- PtS2 (P-3m1), interstitial Li: a hydrogen-like model (on r2SCAN+rVV10's band mass) (remark: a hydrogen-like estimate) donor ionization energy 0.02 eV, distance of the deepest charge transition level from the closer band edge 0.02 eV
- barium bismuth iron oxide (Ba4BiFeO8) (Cmmm, #65): r2SCAN meta-GGA bulk modulus K 100 GPa
- intermetallic Ta2Mo3 (I4/mmm, #139): r2SCAN meta-GGA mean atomic volume 16.4 Å3/atom
- intermetallic Mg8Ag4Cd (I4/mmm, #139): r2SCAN meta-GGA shear modulus G 30 GPa, Young's modulus 76 GPa
- thallium strontium vanadium oxide (TlSrVO4) (P2_12_12_1, #19): r2SCAN meta-GGA high-frequency dielectric constant ε_∞ (r2SCAN) 4.18
- copper manganese telluride (Cu4MnTe4) (I-42m, #121): r2SCAN meta-GGA calculated density 6.47 g/cm³, E_compound − E_competing phases 19 meV/atom, energy of cohesion 3.28 eV atom⁻¹, density of states at the Fermi level 0.47 per eV per atom
- Ta2NbRu (Fm-3m), (211) surface: r2SCAN meta-GGA specific surface energy 2.96 J/m2
- intermetallic Au6InAl2 (C2/c, #15): r2SCAN meta-GGA bulk modulus K 105 GPa
- antiperovskite Sr3SnO (Pm-3m): HSE06 hybrid DFT theoretical energy band gap 0.16 eV
- LaNi4B (P6/mmm): r2SCAN meta-GGA net spin moment 0.00 μB/atom
- rubidium aluminum hydride (RbAlH2) (Cmcm, #63): r2SCAN+rVV10 calculated density 2.28 g/cm³, E_compound − E_competing phases 7 meV/atom, energy of cohesion 2.57 eV atom⁻¹
- calcium tantalum oxide (Ca2Ta2O7) (P2_1, #4): r2SCAN meta-GGA formation enthalpy -3.33 eV atom⁻¹
- Sc5As2Se (Pnma, #62): r2SCAN meta-GGA bulk modulus K 91 GPa
- NZP-type CsHf2(PO4)3: r2SCAN meta-GGA shear modulus G 58 GPa, Young's modulus 149 GPa
- orthorhombic CaBi2Nb2O9: r2SCAN meta-GGA calculated density 6.96 g/cm³, E_compound − E_competing phases -26 meV/atom, energy of cohesion 5.70 eV atom⁻¹
- pseudowollastonite-type SrSiO3: HSE06 hybrid DFT mean atomic volume 15.0 Å3/atom; vs experimental value: volume 14.87 Å³/atom (293 K, diffraction)